First-principles data

Formula & Symmetry & System & Functional & Remark & Result & measured \\
\hline
hcp hafnium metal & P6$_{3}$/mmc & - & DFT-LDA & - & mean atomic volume 21 Å³ per atom & volume = 22.38 Å³/atom (diffraction) \\
tetragonal Ag$_{2}$Al$_{3}$Ni & P4/mmm & under biaxial strain of +0.75% in the (001) plane & revTPSS & - & average DOS within approximately ±0.2 eV of the Fermi level 0.261 states/eV per atom & - \\
WC-type NbN & P-6m2 & - & DFT (PBE) & - & mean atomic volume 11 Å³ per atom & volume = 10.44 Å³/atom (diffraction) \\
monoclinic ordered W$_{0.5}$Mo$_{0.5}$S$_{0.25}$Se$_{1.75}$ & Pm & - & GFN1-xTB (tight binding) & doubtful: it relaxed to a cell whose proportions differ from the given one's by over 8% & m$_{e}$* 0.79 m_e & - \\
CuPt-ordered InGaP2 & R3m & +1.5% biaxial strain in the (0001) plane, other dimensions held & HSE06@PBE & - & theoretical band-gap energy 1.1 eV & unstrained Ga0.5In0.5P (CuPt-ordered, R3m): band gap = 1.85 eV (298 K, ordered alloy, smallest gap observed) \\
cubic potassium tetrathioantimonate & I$\bar{4}$3m & - & DFT (PBE) & - & E$_{f}$ -0.9 eV per atom & - \\
tetragonal ordered Ca$_{0.5}$Sr$_{0.5}$SnO$_{3}$ & P4/mmm & - & MACE-MPA-0 (machine-learned potential) & - & incompressibility 146 GPa & - \\
orthorhombic CoNiPtW & Pmmm & under biaxial strain of +0.8% in the (001) plane & MACE-MPA-0 (machine-learned potential) & - & E$_{strained}$ − E$_{unstrained}$ 2.072 meV atom⁻¹; mean biaxial stress (tension positive) 3.088 GPa & - \\
orthorhombic ordered Ta$_{0.5}$Nb$_{0.5}$P & Imm2 & under biaxial strain of -2% in the (010) plane & DFT (PBEsol) & - & lattice parameter a 3.241 angstrom; lattice parameter b 3.383 angstrom; lattice parameter c 11.07 angstrom; theoretical density 9.191 g/cm³; average nearest-neighbor distance 2.494 angstrom; distance from phosphorus to the closest atom in its first coordination shell 2.481 angstrom & - \\
tetragonal Ca$_{2}$GaN$_{4}$Ta & P4mm & - & r²SCAN+rVV10 & - & theoretical band-gap energy 1.2 eV & - \\
tetragonal ordered Hf$_{0.5}$Ti$_{0.5}$NF & P$\bar{4}$m2 & - & DFT (PBE) & doubtful & reciprocal of the direction-averaged inverse hole effective mass 1.433 m_e & - \\
cubic AlLi$_{2}$Ti & Fm$\bar{3}$m & - & DFT (PBE) & - & E$_{f}$ 0.1 eV per atom & - \\